Computed values

According to DFT-HSE06, NbNi3 (Pmmn) has a mean atomic volume of 11.9 Å³/atom. Measurements on it find a volume of 12.44 Å³/atom (diffraction). According to vdW-DF3-opt2, CsCl-type CsBr (remark: without LO-TO splitting) has an ω$_{max}$(Γ) of 77 cm^-1. Measurements on it find a highest zone-centre phonon of 76.39 cm⁻¹ (measured phonon dispersion). According to optB86b-vdW, chalcopyrite AgAlS$_2$ has a length of lattice vector a of 5.714 Å and a lattice parameter c of 10.373 Å. In experiments on it, a = 5.707, c = 10.28 Å (chalcopyrite, 298 K). At the vdW-DF3-opt2 level, LaSbS2Br2 (P21/c) shows a length of lattice vector a of 8.769 Å, a b lattice parameter of 9.181 Å, a lattice parameter c of 17.044 Å and a β of 104.52 deg. At the DFT (LDA) level, BaY2CuO5 (Pnma) shows a heat of formation of -3.05 eV per atom. As measured, BaY2CuO5 (Pnma) has a formation enthalpy of -2656 kJ/mol (orthorhombic Pnma, 298 K, dissolution calorimetry). At the LAK level, calcite-type VBO$_3$ (R-3c, #167) shows a length of lattice vector a of 4.650 Å and a lattice parameter c of 14.687 Å. Measurements on it find a = 4.573, c = 14.32 Å (diffraction). At the revPBE level, NaSb (sodium antimonide) (P2$_1$/c, #14) shows a heat of formation of -0.34 eV per atom. Experiment gives it a formation enthalpy of -66.11 kJ/mol (selected value of Hultgren et al.). At the revPBE+D3 level, monoclinic CuMnO$_2$ shows an isotropic shear modulus of 39.0 GPa, an orientation-averaged Young's modulus of 105 GPa, an orientation-averaged Poisson's ratio of 0.349, an elastic constant C$_{11}$ of 116 GPa, an elastic constant C$_{12}$ of 52.7 GPa and an elastic constant C$_{13}$ of 83.4 GPa. At the rev-vdW-DF2 level, CdSiO$_3$ (P2$_1$/c, #14) shows a mean atomic volume of 12.9 Å³/atom. When it is measured, the volume is 12.62 Å³/atom (293 K, diffraction). At the optB86b-vdW level, filled skutterudite LaFe$_4$Sb$_{12}$ shows a compression modulus of 92 GPa. In the lab, LaFe4Sb12 (Im-3) shows a bulk modulus of 88.9 GPa (polycrystal, experimental value quoted from Recknagel et al.). According to r2SCAN+D3, calcite-type GaBO$_3$ has a heat of formation of -2.38 eV per atom. According to BLYP, L21 Cu$_2$MnIn has a length of lattice vector a of 6.326 Å. When it is measured, a = 6.206 Å (L21, 298 K). According to HSEsol, spinel MnCr$_2$S$_4$ has a Debye temperature (Θ$_D$) of 399 K. At the an optimally tuned hybrid with spin-orbit coupling level, Sn2P2Se6 (P21/c) (on the r2SCAN+rVV10 structure) shows a calculated min. direct gap of 1.98 eV. Experimentally, it has a band gap of 1.73 eV (single crystal). According to DFT-r2SCAN, skutterudite IrAs$_3$ has a length of lattice vector a of 8.514 Å. When IrAs3 (Im-3) is measured, a = 8.467 Å (skutterudite, 298 K). According to PBE0, Cs2PdSe8 (I41/acd) (on the r2SCAN+rVV10 structure) has a calculated band gap of 2.74 eV.